FeSbAs (Pmn21) by r2SCAN -> volume per atom 18.4 A^3/atom
Fe2ScGe2 (Pbcm) by PBE -> volume per atom 14.4 A^3/atom
Al3Rh2Gd (P6/mmm) by r2SCAN -> volume per atom 17.2 A^3/atom
Li2SrCdN2 (R-3m) by r2SCAN -> volume per atom 14.9 A^3/atom
Cu2Te3 (Immm) by r2SCAN+rVV10 -> volume per atom 26.1 A^3/atom
BiEu2As (R-3m) by r2SCAN -> volume per atom 31.7 A^3/atom
GaGe2As (R3m) by r2SCAN+rVV10 -> volume per atom 22.6 A^3/atom
BiEu2NaO6 (R3) by r2SCAN+rVV10 -> volume per atom 14.5 A^3/atom
CrB3O6 (P63/mmc) by r2SCAN+U -> volume per atom 12.2 A^3/atom
IrSeI (P63mc) by r2SCAN+D4 -> volume per atom 24.9 A^3/atom
RhBa2NaO6 (Fm-3m) by PBEsol -> volume per atom 13.7 A^3/atom
Be2(BO3)(OH)·H2O (P1) by r2SCAN+rVV10 -> volume per atom 8.1 A^3/atom
Al3ScCa2 (P63/mmc) by r2SCAN -> volume per atom 23.6 A^3/atom
Pb (Fm-3m) by r2SCAN -> volume per atom 31.2 A^3/atom; vs lab value: volume 30.33 Å³/atom (diffraction)
GdAlWO6 (Pc) by r2SCAN+U -> volume per atom 11.6 A^3/atom
SnCdRaTe4 (I-4) by r2SCAN -> volume per atom 41.1 A^3/atom
Mn7AcO12 (Im-3) by r2SCAN -> volume per atom 10.5 A^3/atom
Co2SrO3 (Cmcm) by r2SCAN+U -> volume per atom 12.6 A^3/atom
Sn2Fr4S5 (Cmc21) by r2SCAN -> volume per atom 41.1 A^3/atom
TaCsO2Cl2 (P-62m) by r2SCAN+rVV10 -> volume per atom 22.3 A^3/atom
PtLa2Si2 (C2/m) by PBEsol -> volume per atom 22.7 A^3/atom
ordered Se4I0.5Br0.5 (P1) by r2SCAN+D4 -> volume per atom 30.0 A^3/atom
sodium hexachlorotitanate(III) (P21/c) by r2SCAN+U+rVV10 -> volume per atom 22.4 A^3/atom
Ag2BaO4 (Cmmm) by r2SCAN+rVV10 -> volume per atom 16.9 A^3/atom